{"compound": "SnLu₂N", "space_group": "R3̄m, #166", "method": "PBEsol", "remark": "without LO-TO splitting", "highest-frequency Γ mode without LO–TO splitting [cm^-1]": 439}
{"compound": "ZrHf₂Se₄Te₂", "space_group": "P3m1, #156", "system": "under 1 GPa", "method": "rVV10", "remark": "without LO-TO splitting", "highest-frequency Γ mode without LO–TO splitting [cm^-1]": 237}
{"compound": "PdMo₂Si₃", "space_group": "Amm2, #38", "method": "r2SCAN", "remark": "without LO-TO splitting", "highest-frequency Γ mode without LO–TO splitting [cm^-1]": 316}
{"compound": "GaAg₃", "space_group": "Pm3̄m, #221", "method": "r2SCAN", "remark": "without LO-TO splitting", "highest-frequency Γ mode without LO–TO splitting [cm^-1]": 160}
{"compound": "ordered Cd₀.₅Hg₀.₅S", "space_group": "R3m, #160", "system": "under 3 GPa", "method": "HSE06", "remark": "without LO-TO splitting", "highest-frequency Γ mode without LO–TO splitting [cm^-1]": 313}
{"compound": "KB3S5", "space_group": "P1", "system": "+2.4% uniaxial strain along [010], other dimensions held", "method": "MACE-MPA-0 (machine-learned potential)", "remark": "without LO-TO splitting", "highest-frequency Γ mode without LO–TO splitting [cm^-1]": 841}
{"compound": "Al₂GaInSb₄", "space_group": "P4̄m2, #115", "method": "LDA", "remark": "without LO-TO splitting", "highest-frequency Γ mode without LO–TO splitting [cm^-1]": 332}
{"compound": "barium oxide (BaO)", "space_group": "P6₃mc, #186", "lab value": "BaO (Fm-3m): highest zone-centre phonon = 146 cm⁻¹ (infrared TO mode)", "method": "PBEsol", "remark": "without LO-TO splitting", "highest-frequency Γ mode without LO–TO splitting [cm^-1]": 377}